## Ca2PI (R3m)
r2SCAN meta-GGA results
volume per atom: 30 A^3/atom
experimental value: Ca2PI (R-3m): volume 29.75 Å³/atom (diffraction)

## ReIr5 (Cmmm), under biaxial strain of +1.5% in the (001) plane
HSEsol results
volume per atom: 14 A^3/atom

## LiCo2Si (Fm-3m)
AM05 results
volume per atom: 10 A^3/atom

## V2CGe (P6_3/mmc)
SG4 results
volume per atom: 12 A^3/atom

## NbRuIrCo (Pmmm), -0.8% biaxial strain in the (001) plane
r2SCAN meta-GGA results
volume per atom: 14 A^3/atom

## CuTiP2 (P4/nmm)
MACE-MPA-0 (machine-learned potential) results
volume per atom: 13 A^3/atom

## Au2Ga2S3Se (C2)
r2SCAN meta-GGA results
volume per atom: 22 A^3/atom

## BaSrFe2C6 (Fm-3m)
HSE06 hybrid DFT results
remark: doubtful
volume per atom: 13 A^3/atom

## ordered In0.6Al0.4N (I-4m2)
r2SCAN+D3(BJ)-ATM results
volume per atom: 13 A^3/atom

## ZrHfGe2Sb2 (P4mm)
HSE06 hybrid DFT results
volume per atom: 21 A^3/atom

## Ca2ScAg3 (P4/mmm)
HSE06 hybrid DFT results
volume per atom: 24 A^3/atom

## RbSr2TlI6 (R3)
optB88-vdW results
volume per atom: 48 A^3/atom

## HfMo5 (P4/mmm)
optB88-vdW results
volume per atom: 17 A^3/atom

## Ba2AuO2Br (R-3m)
BLYP results
volume per atom: 29 A^3/atom

## Au2ZnSb (R3m)
DFT (PBEsol) results
volume per atom: 20 A^3/atom

## NbV3Ni2 (Fmm2)
PET-OMat-S (machine-learned potential) results
volume per atom: 14 A^3/atom

## Ti3HfIn2 (P4/mmm)
r2SCAN meta-GGA results
volume per atom: 19 A^3/atom

## Mg9InSn2 (P4/mmm)
SG4 results
volume per atom: 22 A^3/atom

## SrTiO3 (R3c)
rigid-ion Morse (force field) results
remark: doubtful
volume per atom: 12 A^3/atom
experimental value: SrTiO3 (Pm-3m): volume 11.91 Å³/atom (diffraction)

## Pd2AuCu3 (P4/mmm)
HSE06 hybrid DFT results
volume per atom: 14 A^3/atom

## Ba2In2O5 (I-42m)
DFT (PBEsol) results
volume per atom: 17 A^3/atom
experimental value: Ba2In2O5 (Ima2): volume 16.97 Å³/atom (diffraction)

## Cu2Al2S2TeSe (P1)
r2SCAN meta-GGA results
volume per atom: 21 A^3/atom

## VP (Pnma)
HSE06 hybrid DFT results
volume per atom: 13 A^3/atom
experimental value: VP (P63/mmc): volume 13.62 Å³/atom (diffraction)

## Rh2PdAuNi4Ge4 (I4mm)
r2SCAN meta-GGA results
volume per atom: 13 A^3/atom